Computed values

We ran PET-OMat-S (machine-learned potential) on LaNiGeN [P4/nmm] and found that its mean atomic volume is 16.2 A^3/atom.
We ran DFT-PBEsol on monoclinic Fe2RhIr5Zr8 [Cm, No. 8] and found that its mean atomic volume is 17.4 A^3/atom.
When tetragonal GaFe2Mn [P4/mmm, No. 123] is calculated with DFT (LDA), the M_orb for the most magnetic atomic species is 0.014 μB.
We ran DFT-r2SCAN on tetragonal Tl2Cu2CaBa2O8 [I4/mmm, No. 139] (at 4 gigapascals) and found that its mean atomic volume is 14.2 A^3/atom. Measurements on Tl2Cu2CaBa2O8 (I4/mmm) at ambient pressure find a volume of 14.52 Å³/atom (diffraction).
When Hf2VS2Se4 [P-3m1] (-0.8% uniaxial strain along [0001]) is calculated with HSE06+D3(BJ), the magnetization M is 0.11 μB per atom.
We ran mBJ on BaCF [C2/m] (+3% shear strain between [100] and [010]) (remark: doubtful) and found that its harmonic average of the effective mass of holes over crystal directions is 6.979 mₑ.
We ran DFT-r2SCAN on monoclinic LaC2 [C2/c, No. 15] and found that its compression modulus is 85 GPa. As measured, LaC2 (tetragonal CaC2-type, I4/mmm) has a bulk modulus of 76.3 GPa (300 K, synchrotron powder XRD in diamond anvil cell).
When tetragonal Zn2Sn2PbTe5 [I4mm, No. 107] is calculated with PET-OMat-S (machine-learned potential), the heat of formation is -0.23 eV/atom.
When tetragonal Zn3FeLu4 [P4/mmm, No. 123] is calculated with DFT-r2SCAN, the cell length a is 3.370 Å, the c-axis lattice parameter is 13.89 Å, the mass per unit volume is 10.02 g/cm^3 and the mean nearest-neighbour distance is 2.927 Å.
We ran SCAN+rVV10 on monoclinic GeSiO3 [P2/c, No. 13] (remark: doubtful: the cell isn't fully relaxed) and found that its heat of formation is -2.33 eV/atom.
We ran DFT-PBEsol on triclinic ZnAg2SiSSe3 [P1, No. 1] and found that its theoretical E_g is 1.07 eV.
We ran MS0 on tetragonal HfAg3NaS4 [P-42m, No. 111] and found that its theoretical E_g is 1.35 eV.
When orthorhombic MnNa2S2 [Ibam, No. 72] is calculated with DFT (LDA) (remark: not the ground state; doubtful), the CBM effective mass is 1.67 mₑ.
When tetragonal SnPt4Sc5 [P4/mmm, No. 123] (+1.6% [100] uniaxial strain) is calculated with MVS, the density of states N(E) averaged over approximately E_F ± 0.2 eV is 0.601 states/eV per atom.
When cubic Ta [Im-3m, No. 229] is calculated with DFT-r2SCAN, the mean atomic volume is 18.0 A^3/atom. As measured, it has a volume of 18.06 Å³/atom (diffraction).
We ran PET-OMAD-S (machine-learned potential) on orthorhombic PdTl2Se2 [Immm, No. 71] and found that its mean atomic volume is 25.2 A^3/atom.
When triclinic CsH5P2O8 [P-1, No. 2] (+1.5% biaxial strain parallel to (100)) is calculated with DFT-HSE06, the theoretical direct gap E_g,dir is 7.656 eV.
When Ga2Al6N4Sb3As [Cm] is calculated with DFT-r2SCAN, the density of states N(E) averaged over approximately E_F ± 0.4 eV is 0.228 states/eV per atom.
When KUCuTe3 [Cmcm] is calculated with MACE-MPA-0 (machine-learned potential) (remark: without LO-TO splitting), the ω_max(Γ) is 151 1/cm.
We ran SOGGA on tetragonal AlKTe2 [P4_2/m, No. 84] (+3% biaxial strain parallel to (001)) and found that its CBM effective mass is 0.72 mₑ.
When orthorhombic BiCu2SbS2F4 [Amm2, No. 38] is calculated with B3PW91, the theoretical E_g is 3.36 eV.
When tetragonal Cd3BeS4 [I-42m, No. 121] is calculated with DFT-r2SCAN, the heat of formation is -0.87 eV/atom.
We ran DFT-HSE06 on Fe6Pt3PdNi2 [P4/mmm] (remark: doubtful: it includes the strain energy of another functional's geometry) and found that its heat of formation is -0.33 eV/atom.
When monoclinic Ga2InNAsP [Pm, No. 6] is calculated with r2SCAN+rVV10, the reflectance (589 nm) is 28.89 %, the optical constant n at 589 nm is 3.281, the optical extinction coefficient at a wavelength of 589 nm is 0.358, the optical constant n at 193 nm is 1.711 and the optical extinction coefficient at a wavelength of 193 nm is 2.459.
We ran r2SCAN+D3(BJ) on rhombohedral GaAgSeTe [R3m, No. 160] (remark: doubtful: it includes the strain energy of another functional's geometry) and found that its heat of formation is 0.03 eV/atom.
When trigonal Cd7MgS5Se3 [P3m1, No. 156] is calculated with DFT-PBEsol, the heat of formation is -0.68 eV/atom.
We ran WC on cubic RuBa2LiO6 [Fm-3m, No. 225] and found that its mean atomic volume is 12.9 A^3/atom.
When Ga2Al4N3As3 [Cm] is calculated with N12, the density of states N(E) averaged over approximately E_F ± 0.4 eV is 0.099 states/eV per atom.
We ran DFT-HSE06 on SnNi3 [I4/mmm] and found that its density of states N(E) averaged over approximately E_F ± 0.2 eV is 0.455 states/eV per atom.
When B5N2P2Sb [R3m] is calculated with DFT-HSE06, the theoretical E_g is 0.00 eV.
When B2 RuV is calculated with WC, the density of states N(E) averaged over approximately E_F ± 0.2 eV is 1.662 states/eV per atom and the ⟨v_F⟩ is 3.020 10⁵ m/s.
When monoclinic Au2BaSiS3Se [C2, No. 5] (50% unlike-species pairs, C2 ordering) is calculated with BEEF-vdW (remark: doubtful: it includes the strain energy of another functional's geometry), the heat of formation is -0.89 eV/atom.